Calculated properties

crystal	symmetry	case	measured	method	remark	theoretical band gap E_g [eV]
Al6Cu3Rh	P3m1	-	-	HSE06	-	0.0
Cu2Se4Tl2Zr	C2/m	+1% biaxial strain in the (001) plane	-	HSE06	-	1.0
Ge7Si2C3	P3m1	-	-	LAK	-	0.0
Sr2Nb2O7	Cmc21	-3% uniaxial strain along [100], other dimensions held	unstrained Sr2Nb2O7 (layered perovskite, Cmc21): band gap 4.0 eV	HSE06	-	4.3
B2 CoGa	Pm-3m	+3.6% uniaxial strain along [001], other dimensions held	-	HSE06	-	0.0
YAu2Sn2	P4/nmm	on the lattice of YCu2Sn2	-	HSE06	-	0.0
Mo8Cr	I4/mmm	+2% biaxial strain in the (001) plane	-	HSE06	-	0.0
C18H4Cl4As4S4	P-1	at 0.5 GPa	-	rVV10	-	0.8
O5TaV	P-1	-	-	HSE06	-	3.1
C5H6IN3O2	P212121	at 2 GPa	C5H6IN3O2 (P212121) at ambient pressure: optical gap 2.53 eV (UV-Vis transmission cutoff)	r²SCAN+D4+SOC	-	1.5
C4H9Cl2F3O3PTeSb	P21/c	-	-	rVV10	-	2.0
GeMgO3	P21/m	-	GeMgO3 (Pbca): optical gap 5.68 eV (polycrystal, 295 K, diffuse reflectance)	rSCAN	-	4.0
BaBiSbO6	P312	-	-	HSE06	-	3.4
C14H8S2	P21/c	at 2 GPa	-	DD-RSH-CAM	-	4.0
Hf3ZrS8	R-3m	-	-	HSE06+D3	-	1.8
Cu2O5Sr2	Pbam	+2.4% uniaxial strain along [100], other dimensions held	-	HSEsol	doubtful	0.5
CaCdCu4O6	Pmm2	+0.5% biaxial strain in the (001) plane	-	PBEsol	-	0.0
KGeO	I4/mmm	on the lattice of RbGeO	-	LDA	-	0.0
Ru3Ta	Pm-3m	-	-	HISS	-	0.0
A-Gd2O3	-	-	Gd2O3 (cubic, Ia-3): band gap 5.4 eV	PBE0	doubtful: the k-points may have missed a band edge, or a crossing of bands	6.3
Pt2S5SeTi	P3m1	+2% biaxial strain in the (0001) plane, other dimensions held	-	M06-SX	-	1.0
O6Si2Ti	C2	-	-	HSE06	-	6.0
CoFe10Pd	C2/m	-2% uniaxial strain along [010]	-	HSE06	-	0.0
chalcopyrite CdSiAs2	I-42d	+2% uniaxial strain along [001]	unstrained CdSiAs2 (chalcopyrite, I-42d): band gap 1.6 eV (298 K)	HSE06	-	1.5